formula	symmetry	case	method	remark	result	expt.
Al1 Au4 Cu3 (114) surface	I4/mmm	-	r²SCAN	-	work function 4.92 eV	-
Cu3 Ni1 (111) surface	Pm-3m	treated as non-magnetic	r²SCAN	-	surface energy 1.73 J/m2	-
Ge7 Nb10	P-31m	reaction: uptake_O2	the RPA on a reaction (on r²SCAN's orbitals, with some energies from r²SCAN)	from its rivals	energy given off on taking up O2 by the RPA 7.22 eV per molecule	-
C1 N3 Zr4	Pm-3m	-	r²SCAN	-	volume 12.3 Å³/atom	-
Bi1 Sb1 Te3	R3m	-	optB86b-vdW	-	net magnetic moment 0.00 μB/atom	-
Cu16 S8 Se16 Si7 Sn1	Pm	-	r²SCANh	-	theoretical band gap with spin-orbit coupling 1.42 eV; density 4.98 g/cm³; energy above competing phases 32 meV/atom	-
Ti2TaC2	C2/c	-	r²SCAN	-	density 8.02 g/cm³; energy above competing phases 71 meV/atom; cohesive energy 7.32 eV/atom; states at Fermi level 0.40 per eV per atom	-
B1 Ho1	R-3m	-	r²SCAN+D4	-	density 8.85 g/cm³; energy above competing phases 56 meV/atom; states at Fermi level 0.60 per eV per atom	-
As1 Gd2 O8 V1	I-4m2	-	r²SCAN	-	shear modulus 51 GPa; Young's modulus 136 GPa	-
Ag4Zn3Al2	P-1	-	BEEF-vdW	-	volume 16.8 Å³/atom	-
Nb3 Ta4 (11-20) surface	R-3m	-	r²SCAN	-	work function 4.71 eV	-
Al3 Ba3 N5	P-1	-	a calculation of effective masses (r²SCAN on HSE06's structure, without spin-orbit coupling)	-	holes' distance to the next band at their edge 0.20 eV	-
As2 Hg1 O6	P-31m	-	r²SCAN+rVV10	-	volume 11.4 Å³/atom	volume = 11.28 Å³/atom (293 K, diffraction)
C₄H₆O₃	P2₁/c	-	r²SCAN+rVV10	-	bulk modulus 16 GPa	-
Zr2CuSb3	P-4m2	-	r²SCAN	-	formation energy -0.53 eV/atom	-
Pd13Si2	P-1	-	r²SCAN	-	elongation of the equilibrium shape 1.03; flatness of the equilibrium shape 1.01; share of the equilibrium shape on its main form of face 15 %; mean surface energy of the equilibrium shape 1.51 J/m²; formation energy of a 5 nm particle -0.123 eV per atom; sphericity of the equilibrium shape 0.95	-